Simulation summary

## Mg$_{2}$AgAlS$_{4}$ (space group Ama2)
r2SCAN results
electron band mass: 0.26 m_e

## Fe$_{5}$PdNi$_{6}$ (space group Cmmm), uniaxial strain ∥ [100]: -4.5%
EAM (force field) results
total energy per atom referenced to zero strain: 2.940 meV/atom
tension-positive uniaxial stress: -1.153 GPa

## Rb$_{2}$AgAuCl$_{5}$F (space group Fmm2)
HSE06 results
formation energy from the elements: -1.24 eV per atom

## NbWNi$_{2}$Rh$_{2}$ (space group Imm2)
HSE06 results
average volume per atom: 13.6 Å3/atom

## BaSiOSe2 (space group P212121)
HSE06 results
calculated E$_{g}$: 4.16 eV

## Sr$_{3}$Pb$_{3}$N$_{2}$Bi$_{2}$ (space group P-3m1)
HSE06 results
remark: doubtful: the gap is so narrow that the bands may be crossed or inverted
calculated E$_{g}$: 0.10 eV

## Ti$_{2}$OF$_{5}$ (space group Imm2)
r2SCAN results
average volume per atom: 14.5 Å3/atom

## Ru3PtNiAl5 (space group P4mm), +1.5% shear strain between [001] and [100]
optPBE-vdW results
N(E) within ~0.2 eV of E$_{F}$: 0.408 states/eV per atom

## MnPt$_{7}$ (space group R-3m)
PBEsol+DMFT results
calculated E$_{g}$: 0.00 eV

## rock-salt MgTe
HSE06 results
calculated minimum vertical band gap: 3.063 eV
median optical transition energy: 5.168 eV
expt.: MgTe (F-43m): band gap 3.6 eV

## ordered Hg$_{0.25}$Mg$_{0.75}$S (space group R3m)
PBEsol results
formation energy from the elements: -1.10 eV per atom

## Ca3TiAl2O9 (space group P-3m1)
r2SCAN results
average volume per atom: 10.7 Å3/atom

## NaLi$_{2}$MoO$_{4}$ (space group I-4)
PBEsol results
largest on-site spin moment: 0.651 Bohr magnetons
median optical transition energy: 6.245 eV
relative energy E$_{rel}$ (reference: I-42m ordering): 18.89 meV/atom

## HfZrTi2Nb4Ge4 (space group Amm2), at 4 GPa
vdW-DF2 results
N(E) within ~0.4 eV of E$_{F}$: 0.550 states/eV per atom

## ordered Al$_{0.5}$Ga$_{0.5}$N (space group P3m1)
PBEsol results
relative energy E$_{rel}$ (reference: P-3m1 ordering): 2.947 meV/atom

## MgGa$_{2}$SnN$_{4}$ (space group Pmm2)
LDA results
remark: doubtful
hole effective mass (harmonic mean over directions): 1.202 m_e

## ZnO (space group P3m1)
r2SCAN+D3(BJ) results
electron band mass: 0.18 m_e
expt.: ZnO (wurtzite, P63mc): electron mass 0.28 m_e (isotropic)

## VCrB$_{4}$ (space group Pmma)
MACE-MPA-0 (machine-learned potential) results
K$_{0}$: 280 GPa

## NaCdCl$_{3}$ (space group R-3), using the NaCdBr$_{3}$ cell parameters
PBEsol results
Voigt–Reuss–Hill shear modulus: 5.25 GPa
Young's modulus (Voigt–Reuss–Hill average): 13.33 GPa
elastic stiffness c11: 26.10 GPa
elastic stiffness c12: 12.12 GPa
elastic stiffness c13: 1.21 GPa

## Rh₂UGe₂ (space group I4/mmm)
HSE06 results
formation energy from the elements: -1.00 eV per atom

## NiO (space group Fm-3m), +1.6% biaxial strain in the (001) plane
HSEsol results
remark: not the ground state
largest on-site spin moment: 1.733 Bohr magnetons
expt.: NiO (Fm-3m): ordered moment 1.94 μB (for Ni, at 2 K, by neutron diffraction, on a powder)

## ordered Zr$_{0.5}$Ti$_{0.5}$O$_{2}$ (space group I4$_{1}$md)
PBEsol+U results
calculated E$_{g}$: 2.60 eV
expt.: Zr0.5Ti0.5O2 (alloy, Pbcn): band gap 3.65 eV (diffuse reflectance at room temperature)

## PbCdTeSe (space group P4/mmm)
MS2 results
N(E) within ~0.2 eV of E$_{F}$: 0.155 states/eV per atom
average Fermi velocity: 6.244 10⁵ m/s

## TiMnFe$_{4}$ (space group F-43m)
r2SCAN results
remark: doubtful
N(E) within ~0.2 eV of E$_{F}$: 0.427 states/eV per atom
spin polarization near E$_{F}$: 39.16 %
largest on-site spin moment: 3.599 Bohr magnetons

## Ga$_{3}$Al$_{2}$P$_{4}$As (space group R3m)
PBEsol results
calculated E$_{g}$: 1.13 eV

## MgZn$_{5}$S$_{4}$Se$_{2}$ (space group P3m1), 1 GPa
HSE06 results
electron band mass: 0.19 m_e

## Cd$_{2}$HfZrN$_{4}$ (space group Imma), ordered Imma structure with 46% unlike-atom pairs
r2SCAN results
average volume per atom: 12.8 Å3/atom

## SrCu$_{4}$P$_{3}$ (space group P4/mmm)
PBEsol results
formation energy from the elements: -0.43 eV per atom

## ZrSi3CGe3 (space group P3m1)
PET-OMAD-S (machine-learned potential) results
remark: without LO-TO splitting
highest Γ-point phonon frequency: 703 cm^-1

## VSi (space group P2$_{1}$3)
LDA (VWN) results
N(E) within ~0.2 eV of E$_{F}$: 0.510 states/eV per atom

## C$_{4}$H$_{4}$TlI$_{3}$N$_{2}$ (space group P-1)
r2SCAN+D3(BJ) results
remark: doubtful
electron band mass: 1.99 m_e

## Ag₃CeSb₂ (space group P3̄m1)
r2SCAN results
net magnetization: 0.17 Bohr magnetons per atom